Calculated properties

YCoIrGe2 in I-4m2 was studied in r2SCAN-L, where its cell volume per atom equals 17 Å^3/atom.
BNbRu in P-62m was studied in DFT-r2SCAN, where its E_form equals -0.6 eV/atom.
AuCu5In2 in I4/mmm was studied in DFT-PBEsol, where its E_form equals 0.0 eV/atom.
ordered In0.2Ga0.4Al0.4As in Cm was studied in DFT-r2SCAN, where its crystallographic density Dx equals 4.754 g/cm³, its mean nearest-neighbor separation equals 2.470 Å, its cell length a equals 21.17 Å, its lattice constant b equals 4.070 Å, its lattice parameter c equals 5.754 Å and its conventional-cell β equals 105.8 degrees.
MgLuCuP2 in P3m1 was studied in DFT-PBEsol, where its lowest ω_opt(Γ) (< 0 if imaginary) equals 92.66 cm-1.
Within HSE06+D3(BJ), Br2ClI in C2/m (remark: doubtful: it relaxed to a cell whose proportions differ from the given one's by over 8%) is found to have a directionally averaged hole effective mass (harmonic mean) of 1.221 m0, a Hill shear modulus of 5.63 GPa, an E_Hill of 14.44 GPa, a highest Γ-point phonon frequency of the simulation cell of 279.1 cm-1, an alloy formation enthalpy from the Cmcm parent compounds BrCl and BrI of -18.56 meV/atom and a VRH Poisson's ratio of 0.283.
Within DFT-r2SCAN, Al2SSi in I-42d (-1% uniaxial strain along [100]) (remark: without LO-TO splitting) is found to have a highest-frequency Γ mode without LO–TO splitting of 480 cm-1.
PSn in R3m was studied in rVV10 (remark: without LO-TO splitting), where its highest-frequency Γ mode without LO–TO splitting equals 291 cm-1.
Within DFT-HSE06, BaTlO6I in P312 (remark: without LO-TO splitting) is found to have a highest-frequency Γ mode without LO–TO splitting of 716 cm-1.
Within AM05+SOC, Al3Pt in Pm-3m is found to have a cell volume per atom of 15 Å^3/atom.
Within DFT-r2SCAN, Al2Ga2N3P in Cmm2 (+1.5% biaxial strain in the (001) plane) is found to have a lowest ω_opt(Γ) (< 0 if imaginary) of 164.3 cm-1.
Within PET-OMAD-S (machine-learned potential), ordered InP0.5As0.25Sb0.25 in P-42m is found to have a single-crystal elastic constant C44 of 32.96 GPa, a VRH Poisson's ratio of 0.296, an empirical Vickers hardness estimate of 3.861 GPa, an isotropic aggregate VP of 4.091 km s⁻¹, a vt (polycrystal) of 2.201 km s⁻¹ and a Debye characteristic temperature from elastic data of 240.3 K.
SnTi2 in P-62m was studied in DFT (LDA), where its DOS within ~0.2 eV of EF equals 1.174 states/eV per atom.
AlCoGe in P4/nmm (+2% biaxial strain in the (110) plane) was studied in r2SCAN+rVV10, where its net spin moment equals 0.2 Bohr magnetons per atom.
Ga2MgO6Zn2 in R3m was studied in DFT-PBEsol (remark: without LO-TO splitting), where its highest-frequency Γ mode without LO–TO splitting equals 654 cm-1.
Within DFT-r2SCAN, AgSn3 in P4/mmm is found to have an E_form of 0.2 eV/atom.
AgCaGaZn in F-43m was studied in MS0, where its cell volume per atom equals 19 Å^3/atom.
Within DFT-HSE06, GaMg2NaO4 in I-42m is found to have an electron effective mass of 0.36 m0.
FeGe2 in I4/mcm (-2.4% uniaxial strain along [001]) was studied in DFT-PBEsol, where its calculated band gap Eg equals 0.0 eV. In the lab, unstrained FeGe2 (I4/mcm) shows a band gap of 0 eV (metallic, no gap).
Within DFT-r2SCAN, ordered In0.25Ga0.75As0.5Sb0.5 in R3m (+1.5% biaxial strain in the (11-20) plane) is found to have an elastic strain energy of 4.402 meV/atom and an average in-plane normal stress (+ tensile, − compressive) of 1.726 GPa.
Al4NSb3 in I-42m was studied in DFT-PBEsol, where its lowest ω_opt(Γ) (< 0 if imaginary) equals 75.33 cm-1.
Within DFT-HSE06, CuGeSiTa in P4/nmm (on the lattice of HfCuGeSi) is found to have a calculated band gap Eg of 0.0 eV.
NiV2 in Fmmm (-1% biaxial strain in the (010) plane) was studied in DFT-HSE06, where its lowest ω_opt(Γ) (< 0 if imaginary) equals 127.5 cm-1.
Within PBEsol+D3, BaCl4Cs2 in I4/mmm is found to have a lowest ω_opt(Γ) (< 0 if imaginary) of -40.39 cm-1.